Calculated properties

- FeSi2B12 in #62: r2SCAN largest site-resolved magnetic moment 3.11 Bohr magnetons, magnetisation μ_0M 0.00 T, min(E_non-FM) − E_FM -18.5 meV per magnetic atom
- K3TiMnFeAs4 in #39: r²SCAN+rVV10 largest site-resolved magnetic moment 4.02 Bohr magnetons, magnetisation μ_0M 0.00 T, modulus of the electron spin polarization P(E_F) 0.00 %, min(E_non-FM) − E_FM -166 meV per magnetic atom
- titanium monoxide in #221: r2SCAN largest site-resolved magnetic moment 0.22 Bohr magnetons, magnetisation μ_0M 0.21 T, modulus of the electron spin polarization P(E_F) 14 %, min(E_non-FM) − E_FM 7.4 meV per magnetic atom
- Ta3V in Pnnm: r2SCAN (remark: the magnetic order is undecided) largest site-resolved magnetic moment 0.94 Bohr magnetons, magnetisation μ_0M 0.00 T, modulus of the electron spin polarization P(E_F) 0.00 %, min(E_non-FM) − E_FM -1 meV per magnetic atom
- LiMnOs3 in #2: r2SCAN largest site-resolved magnetic moment 3.70 Bohr magnetons, magnetisation μ_0M 0.00 T, modulus of the electron spin polarization P(E_F) 0.00 %, min(E_non-FM) − E_FM -226 meV per magnetic atom
- Zr3MnC in #129: r2SCAN largest site-resolved magnetic moment 3.02 Bohr magnetons, magnetisation μ_0M 0.00 T, modulus of the electron spin polarization P(E_F) 0.00 %, min(E_non-FM) − E_FM -250 meV per magnetic atom
- Zn2CrO4 in #227: r²SCAN+U largest site-resolved magnetic moment 1.56 Bohr magnetons, magnetisation μ_0M 0.00 T, min(E_non-FM) − E_FM -2 meV per magnetic atom
- YCoCH in #131: r2SCAN largest site-resolved magnetic moment 1.06 Bohr magnetons, magnetisation μ_0M 0.00 T, modulus of the electron spin polarization P(E_F) 0.00 %, min(E_non-FM) − E_FM -46.8 meV per magnetic atom
- Fe2ScSbS5 in #12: r²SCAN+rVV10 largest site-resolved magnetic moment 3.32 Bohr magnetons, magnetisation μ_0M 0.00 T, min(E_non-FM) − E_FM -51 meV per magnetic atom
- NiSc2O3(O2) in #15: r²SCAN+U largest site-resolved magnetic moment 1.68 Bohr magnetons, magnetisation μ_0M 0.00 T, min(E_non-FM) − E_FM -17 meV per magnetic atom
- CrAgGe2 in #4: r2SCAN largest site-resolved magnetic moment 3.13 Bohr magnetons, magnetisation μ_0M 0.00 T, modulus of the electron spin polarization P(E_F) 0.00 %, min(E_non-FM) − E_FM -62 meV per magnetic atom
- SrCuS2O6 in P-1: r2SCAN largest site-resolved magnetic moment 0.46 Bohr magnetons, magnetisation μ_0M 0.00 T, min(E_non-FM) − E_FM -26 meV per magnetic atom
- ZrV2O5 in #62: r²SCAN+U largest site-resolved magnetic moment 1.45 Bohr magnetons, magnetisation μ_0M 0.00 T, min(E_non-FM) − E_FM -24 meV per magnetic atom
- La2NbAg in P4/nmm: r2SCAN (remark: the magnetic order is undecided) largest site-resolved magnetic moment 0.30 Bohr magnetons, magnetisation μ_0M 0.14 T, modulus of the electron spin polarization P(E_F) 14 %, min(E_non-FM) − E_FM 0.0 meV per magnetic atom
- nickel oxide in #194: r²SCAN+U largest site-resolved magnetic moment 1.65 Bohr magnetons, magnetisation μ_0M 0.00 T, min(E_non-FM) − E_FM -86 meV per magnetic atom [measured: NiO (Fm-3m): ordered moment 1.698 μB (for Ni, 300 K, neutron powder diffraction)]
- VAs2O4 in #135: r²SCAN+U largest site-resolved magnetic moment 2.13 Bohr magnetons, magnetisation μ_0M 0.00 T, min(E_non-FM) − E_FM -227 meV per magnetic atom